Benchmark for CsBrO4 (I41/amd)

Volume. Experiment gives 20.42 Å³/atom (diffraction). Calculations give 21.07 Å³/atom with SG4, 21.79 Å³/atom with MACE-MPA-0 (machine-learned potential), 19.37 Å³/atom with r2SCAN+rVV10, 21.25 Å³/atom with hybrid DFT (HSE06), 18.17 Å³/atom with sX-LDA, 19.14 Å³/atom with PBEsol+D3(BJ), 20.12 Å³/atom with DFT-PBEsol, 17.29 Å³/atom with DFT (LDA), 20.24 Å³/atom with DFT (r2SCAN), 19.72 Å³/atom with r2SCAN+D3(BJ), 20.66 Å³/atom with SevenNet-0+D3(BJ) (machine-learned potential) and 22.01 Å³/atom with SevenNet-l3i5 (machine-learned potential).

Lattice constant c. In the lab it is 14.821 Å (diffraction). Calculations give 15 Å with hybrid DFT (HSE06).

Lattice constant a. Measurements give 5.751 Å (diffraction). Calculations give 5.83 Å with hybrid DFT (HSE06).